Simulation summary

Crystal  Symmetry  System  Method  Remark  Result  measured
MnGeF4  R-3m  -  rVV10  -  bulk modulus 98 GPa  -
Cu3Al5  C2/m  at 8 GPa  PBEsol  -  density of states within about 0.2 eV of the Fermi level 0.320 states/eV per atom  -
TlPtBiO₆  P312  -  vdW-DF2  -  computed band gap 0.00 eV  -
Ti3MoGa2  Cmmm  -  HSE06  without LO-TO splitting  top optical phonon 324 cm-1  -
Ba₂MgSO₆  Fm3̄m  -  SevenNet-0 (machine-learned potential)  without LO-TO splitting  top optical phonon 776 cm-1  -
Nb₂TaSiGe₅  C2  +2.4% biaxial strain in the (001) plane, other dimensions held  HSE06  -  density of states within about 0.2 eV of the Fermi level 0.318 states/eV per atom; energy relative to the unstrained cell 20.96 meV/atom; mean in-plane stress, positive in tension 8.376 GPa  -
In₂BAl₂P₅  I4̄m2  -  r2SCAN  -  density 3.639 g/cm³; mean distance to the nearest neighbour 2.326 Å; lattice constant a 3.815 Å; lattice constant c 28.17 Å; mean distance from the B site to its 4 nearest neighbours 2.168 Å  -
Mo₄S₂Te₃Se₃  Pm  -  rVV10  -  volume 22.5 Å³/atom  -
Rh₂ZnPtBi₈  I4/mmm  -  HSE06  -  density of states within about 0.4 eV of the Fermi level 0.289 states/eV per atom  -
iron(III) sulfide (Fe₂S₃)  P2₁/m  -  PBEsol  -  density of states within about 0.2 eV of the Fermi level 0.698 states/eV per atom; spin polarisation near the Fermi level -6.73 %; largest spin moment on one atom 0.200 μB; energy relative to the C2/m structure -162.2 meV/atom  -
lead telluride (PbTe)  P6₃/mmc  +2% uniaxial strain along [0001]  TASK  -  onset of strong absorption (10 per μm) 2.305 eV; reflectance at 589 nm 43.05 %; refractive index at 589 nm 4.814; extinction coefficient at 589 nm 0.080; refractive index at 193 nm 0.671; extinction coefficient at 193 nm 2.175  unstrained PbTe (Fm-3m): refractive index 5.48 (at 18520 nm)
SnAl₂C  R3̄m  -  HSE06  -  computed band gap 0.00 eV  -
NbSnS₂Se₂  C2/m  +4.5% shear strain between [010] and [001]  rVV10  -  density of states within about 0.2 eV of the Fermi level 0.415 states/eV per atom; energy relative to the unstrained cell 5.285 meV/atom; shear stress 1.574 GPa  -
SrGaB₂O₆  R3̄  -  MACE-MPA-0 (machine-learned potential)  -  energy of formation -2.44 eV/atom  -
V₃Si₅Ge  C2  -  r2SCAN  -  density of states within about 0.2 eV of the Fermi level 0.545 states/eV per atom; shear modulus (Hill average) 154.6 GPa; Young's modulus (Hill average) 361.0 GPa; Poisson's ratio (Hill average) 0.167; longitudinal speed of sound in a polycrystal 8.567 km/s; transverse speed of sound in a polycrystal 5.416 km/s  -
Co₃Mn₂Ru₂Ni  P4̄m2  -  PBEsol  -  energy of formation 0.05 eV/atom  -
V₆MoFe  Pm3̄  -  SCAN+rVV10  -  energy of formation -0.02 eV/atom  -
C₁₄H₁₀N₂  P2₁/c  -  LDA  doubtful: it includes the strain energy of another functional's geometry  energy of formation -0.05 eV/atom  -
Co₄Pt₅Cu  P4/mmm  +3% biaxial strain in the (001) plane, other dimensions held  PBEsol  -  density of states within about 0.2 eV of the Fermi level 1.131 states/eV per atom; spin polarisation near the Fermi level -65.53 %; largest spin moment on one atom 1.974 μB; orbital moment of the most magnetic element 0.091 μB; energy relative to the unstrained cell 37.16 meV/atom; mean in-plane stress, positive in tension 14.10 GPa  -
SiO2  Ama2  at 12 GPa  HSE06  -  computed smallest direct gap 8.477 eV  SiO2 (P42/mnm) at ambient pressure: optical gap 8.75 eV (single crystal, 290 K, optical absorption threshold)
TaCu₂Al  P4/mmm  -  HSE06  -  volume 14.0 Å³/atom  -
MoIrCu₄  F4̄3m  -  PBEsol  -  bulk modulus 239 GPa  -
Sr₃PtAl₂InSn₂  Amm2  -  r2SCAN  -  volume 26.1 Å³/atom  -
Sc5Al  P-62m  -  revTPSS  -  volume 22.3 Å³/atom  -